Calculated properties

LaPdRuSn2 (I-4m2), +0.8% uniaxial strain along [001] by DFT (PBE) → mean transverse strain ε_trans -0.343 %
Tl3AsSe2S (Cm) by GW (G0W0 from PBEsol) → calculated lowest direct band-gap energy E_dir 0.774 eV
ScPb2NbO6 (Pmm2) by r2SCAN meta-GGA → atomic volume 13.9 Å³/atom
tetragonal ZrO2, -2.4% biaxial strain in the (001) plane by HSE06@PBE → calculated energy band gap 6.22 eV [measured: unstrained ZrO2 (tetragonal, P42/nmc): band gap = 5.8 eV]
A15 V3Pd (Pm-3n) by PET-MAD-S 1.6 (machine-learned potential) → atomic volume 13.6 Å³/atom [measured: volume = 14.07 Å³/atom (diffraction)]
W3MoSe8 (Pmm2), -3% uniaxial strain along [010] by PBE+D3(BJ) → reciprocal of the direction-averaged inverse hole effective mass 0.730 m₀, strain energy Es 4.594 meV atom⁻¹, longitudinal stress in uniaxial tension (+) or compression (−) -2.576 GPa
W3Ta (P2/m) by r2SCAN meta-GGA → density of states within about 0.2 eV of the Fermi energy 0.326 states/eV per atom, mean Fermi speed 7.683 10⁵ m/s
In2GeSiO7 (Cm) by r2SCAN meta-GGA → atomic volume 12.5 Å³/atom
Co4HfZrNi4 (Cmmm) by r2SCAN meta-GGA → magnetization M 0.72 μB/atom
SnS2 (I-42d), -1.2% biaxial strain in the (001) plane by DFT (PBE) → unit-cell parameter a 6.065 Å, unit-cell edge length c 9.979 Å, ρ_calc 3.308 g cm⁻³, average nearest-neighbor distance 2.434 Å, minimum first-shell distance around S 2.434 Å, maximum first-shell S–neighbour separation r_max 2.434 Å [measured: unstrained SnS2 (α): density = 4.5 g/cm³]
BaSrHf2O6 (P4/mmm), -1.5% biaxial strain in the (110) plane by PET-OMAD-S (machine-learned potential) → strain energy Es 6.621 meV atom⁻¹, direction-averaged in-plane stress σip (positive for tension) -5.166 GPa
TiTaNbRu3 (Pmm2), -1.5% biaxial strain in the (001) plane by DFT (PBEsol) → density of states within about 0.4 eV of the Fermi energy 0.731 states/eV per atom, direction-averaged in-plane stress σip (positive for tension) -5.158 GPa